Simulation summary

chalcopyrite AgGaS2 (I-42d), +2.4% uniaxial strain along [110] by MACE-MPA-0 (machine-learned potential) → strain energy 2.117 meV per atom, stress along the uniaxial loading direction (positive for tension) 1.263 GPa
Zn2TiO4 (Pbam) by r2SCAN → cell volume per atom 10.7 Å^3/atom [lab value: Zn2TiO4 (P4322): volume = 10.81 Å³/atom (diffraction)]
CdCl3 (C2, No. 5) by PBEsol → computed band gap E_g 2.73 eV
K2LiAlH6 (Fm-3m, No. 225), (001)-plane biaxial strain: +0.8% by r2SCAN (remark: without LO-TO splitting) → maximum zone-center phonon frequency (no LO-TO splitting) 1511 1/cm
LaRhBN (P4/nmm, No. 129) by r2SCAN+rVV10 → formation energy per atom -1.28 eV atom⁻¹
Y6InGa2P3 (C2/m, No. 12) by PBEsol → DOS within ~0.4 eV of E_F 0.485 states/eV per atom, polycrystalline shear modulus in the Voigt-Reuss-Hill approximation 37.44 GPa, Hill-averaged Young's modulus 95.04 GPa, highest Γ-point phonon frequency of the simulation cell 320.7 1/cm, E_mix (ref. Y2InP and Y2GaP, both R-3m) 9.956 meV per atom, Poisson's ratio from the Hill-averaged bulk and shear moduli 0.269
heazlewoodite (Ni3S2) by SCAN → cell volume per atom 13.0 Å^3/atom [lab value: volume = 13.50 Å³/atom (diffraction)]
Pb2SiS4 (P21/m, No. 11) by PBEsol → formation energy per atom -0.64 eV atom⁻¹
Zr2CN (P3m1, No. 156) by HISS → computed band gap E_g 0.00 eV
NiRh4Al5 (P4/m, No. 83) by MACE-MPA-0 (machine-learned potential) → formation energy per atom -1.01 eV atom⁻¹
AlGa3S6 (P1, No. 1) by r2SCAN → CBM effective mass 0.32 m₀
In3Ga2AlN6 (Pmm2, No. 25) by r2SCAN → cell volume per atom 13.2 Å^3/atom
Cd5ZnSe2Te4 (P3m1, No. 156) by PET-OMAD-S (machine-learned potential) → lowest q = 0 optical phonon frequency ν_opt (minus sign if imaginary) 18.28 1/cm
TlSiS3 (P-31m), +0.5% biaxial strain in the (0001) plane by HSE06+D3(BJ) → cell volume per atom 21.6 Å^3/atom
BP (P63/mmc) by PET-OMAD-S (machine-learned potential) → formation energy per atom 0.70 eV atom⁻¹ [lab value: BP (cubic, F-43m): formation enthalpy = -115.5 kJ/mol (298 K)]
Au3Pd (P63/mmc), on the lattice of Au3Cu by r2SCAN → resistivity ρ at 300 K 2.6 μΩ·cm
PbSTe (P63mc), on the lattice of SnSTe by r2SCAN+rVV10 → lowest q = 0 optical phonon frequency ν_opt (minus sign if imaginary) -33.95 1/cm
BaInO3 (Pm-3m, No. 221) by TPSS → DOS within ~0.4 eV of E_F 0.921 states/eV per atom
Ga2AlBP4 (P3m1, No. 156), (10-10)-plane biaxial strain: +1.5% by HSE06 → c 12.53 Å, crystal density 3.361 g cm⁻³, mean nearest-neighbor separation 2.223 Å, shortest B–X distance (X in the first shell) 2.006 Å, longest B–neighbour distance in the first coordination sphere 2.248 Å, ε_zz (z normal to the (10-10) plane) -0.809 %
In3RhGa2 (Immm, No. 71) by r2SCAN → crystal density 8.098 g cm⁻³, mean nearest-neighbor separation 2.742 Å, lattice parameter a 3.024 Å, b 4.772 Å, c 16.67 Å, avg. 1NN shell distance (In site) 3.284 Å
Na2Ca2AsP (P-4m2, No. 115) by B3PW91 → computed band gap E_g 2.81 eV
MgCdCu4O6 (Pmm2, No. 25) by PBEsol+DMFT → computed band gap E_g 2.21 eV
Al5As2Sb3 (I-4m2) by r2SCAN → directionally averaged hole effective mass (harmonic mean) 0.233 m₀
BaMg2O3 (Immm, No. 71), at 12 gigapascals by r2SCAN → longest Mg–neighbour distance in the first coordination sphere 2.049 Å, dilatation ΔV/V -8.224 %